According to r²SCAN, orthorhombic AlAuCaGa2 (space group Imm2) has a volume of 19.6 Å³ per atom. According to r²SCAN, triclinic AlPS3Se (space group P1) has a volume of 23.8 Å³ per atom. According to r²SCAN, Sr5Pd2Zn5 (space group C2/m) has a volume of 27.5 Å³ per atom. According to r²SCAN+U, quadruple perovskite Cu3Mn4O12Sm has a volume of 9.6 Å³ per atom. According to r²SCAN, Hf6RhAl2 (space group P-62m) has a volume of 19.9 Å³ per atom. According to r²SCAN, tetragonal BiGe3La2Rh4 (space group P-4m2) has a volume of 19.8 Å³ per atom. At the r²SCAN+rVV10 level, orthorhombic CdCs2HfTe4 (space group Fddd) shows a volume of 42.6 Å³ per atom. According to r²SCAN, tetragonal Au2CaSc2 (space group P4/mbm) has a volume of 22.4 Å³ per atom. According to r²SCAN, orthorhombic NbPd4Pt (space group Cmmm) has a volume of 15.3 Å³ per atom. According to r²SCAN, hexagonal As5BaNi9 (space group P63/mmc) has a volume of 14.5 Å³ per atom. According to r²SCAN, Y8RhPt5 (space group I-4) has a volume of 23.5 Å³ per atom. At the r²SCAN level, monoclinic AlGe6Sm2 (space group C2/m) shows a volume of 20.7 Å³ per atom. According to r²SCAN, orthorhombic Ag3BaGa (space group Imma) has a volume of 25.0 Å³ per atom. According to r²SCAN, orthorhombic AuGa4PdSc2 (space group Amm2) has a volume of 17.1 Å³ per atom. According to r²SCAN, GdTaO4 (space group Cmc21) has a volume of 13.2 Å³ per atom. As measured, GdTaO4 (P2/c) has a volume of 12.61 Å³/atom (diffraction). At the r²SCAN+rVV10 level, C10H10CuN4O6 (space group P21/c) shows a volume of 9.0 Å³ per atom. At the r²SCAN+rVV10 level, monoclinic Br2Cl6Tl3U (space group C2/m) shows a volume of 33.8 Å³ per atom. At the r²SCAN level, hexagonal F6Na2Y (space group P-62m) shows a volume of 12.1 Å³ per atom. According to r²SCAN, LiAg2RuF8 (space group P2/m) has a volume of 14.5 Å³ per atom. At the r²SCAN+U level, monoclinic MnNiO12V4 (space group C2) shows a volume of 13.6 Å³ per atom. At the r²SCAN level, trigonal Cu3Ir2Sc4 (space group P-3m1) shows a volume of 16.4 Å³ per atom. According to r²SCAN, ScZrBi (space group P4/nmm) has a volume of 24.4 Å³ per atom. At the r²SCAN+rVV10 level, rhombohedral ordered Rb0.5Li0.5BeCl3 (space group R-3) shows a volume of 25.5 Å³ per atom. According to r²SCAN, monoclinic GeNa2PuS4 (space group P2/m) has a volume of 22.2 Å³ per atom. At the r²SCAN+rVV10 level, K2InSb (space group Pbcm) shows a volume of 34.8 Å³ per atom. According to r²SCAN, cubic Al2NZr3 (space group P4132) has a volume of 16.8 Å³ per atom. According to r²SCAN+rVV10, TlInP2Se6 (space group P-1) has a volume of 26.6 Å³ per atom. Measurements on TlInP2Se6 (P-1) find a volume of 26.06 Å³/atom (175 K, diffraction). At the r²SCAN level, Mn2Pd2Au (space group C2/m) shows a volume of 15.3 Å³ per atom. According to r²SCAN, MnRhPt2 (space group Cmmm) has a volume of 14.6 Å³ per atom. According to r²SCAN+U, orthorhombic BaF4OV (space group Pca21) has a volume of 13.8 Å³ per atom. In experiments on BaF4OV (Fdd2), the volume is 14.40 Å³/atom (diffraction). At the r²SCAN level, monoclinic Ag5CuGa4 (space group C2/m) shows a volume of 16.9 Å³ per atom. At the r²SCAN+rVV10 level, tetragonal Br5ClHfK2 (space group I4mm) shows a volume of 31.2 Å³ per atom.